{"formula": "hexagonal lithium phosphide", "sg": "No. 194", "xc": "DFT-PBE", "incompressibility [GPa]": 41, "lab value": "bulk modulus = 30 GPa (hexagonal Na3As-type, powder, 300 K, XRD pressure-volume data)"}
{"formula": "MnTiBa₂O₆", "sg": "No. 225", "xc": "SevenNet-0 (machine-learned potential)", "remark": "not the ground state", "incompressibility [GPa]": 119}
{"formula": "Al₅Ti", "sg": "No. 164", "xc": "DFT-PBEsol", "incompressibility [GPa]": 90}
{"formula": "Ge5S2Se2Te", "sg": "R-3m", "xc": "PET-OMat-S (machine-learned potential)", "incompressibility [GPa]": 55}
{"formula": "Sn₂Cu₃Ag₃", "sg": "No. 25", "xc": "PET-OMAD-S (machine-learned potential)", "incompressibility [GPa]": 102}
{"formula": "CuNb", "sg": "No. 123", "xc": "PET-OMAD-S (machine-learned potential)", "incompressibility [GPa]": 164}
{"formula": "Cd5Zn3Te8", "sg": "Cm", "xc": "Stillinger-Weber (force field)", "incompressibility [GPa]": 47}
{"formula": "Mo₃C₂Si", "sg": "No. 194", "xc": "DFT-PBEsol", "incompressibility [GPa]": 267}
{"formula": "AlLuLa₂O₆", "sg": "No. 148", "xc": "SevenNet-l3i5 (machine-learned potential)", "incompressibility [GPa]": 159}
{"formula": "ordered In₀.₅Al₀.₅Sb", "sg": "No. 160", "xc": "PBE+D3", "incompressibility [GPa]": 46}
{"formula": "InScTe₂H₂", "sg": "No. 25", "xc": "SevenNet-l3i5 (machine-learned potential)", "remark": "doubtful: it relaxed to a cell whose proportions differ from the given one's by over 8%", "incompressibility [GPa]": 49}
{"formula": "rock-salt yttrium arsenide", "xc": "DFT-PBEsol", "incompressibility [GPa]": 83}
{"formula": "In3P2As", "sg": "Imm2", "xc": "DFT-PBE", "incompressibility [GPa]": 55}
{"formula": "ordered ZnSe₀.₅Te₀.₅", "sg": "No. 156", "xc": "Stillinger-Weber (force field)", "incompressibility [GPa]": 78}
{"formula": "SrPBr", "sg": "I4mm", "xc": "MACE-MPA-0 (machine-learned potential)", "incompressibility [GPa]": 16}
{"formula": "ordered Sn₀.₁₂₅Ge₀.₁₂₅Si₀.₇₅", "sg": "No. 160", "xc": "DFT (r2SCAN)", "incompressibility [GPa]": 84}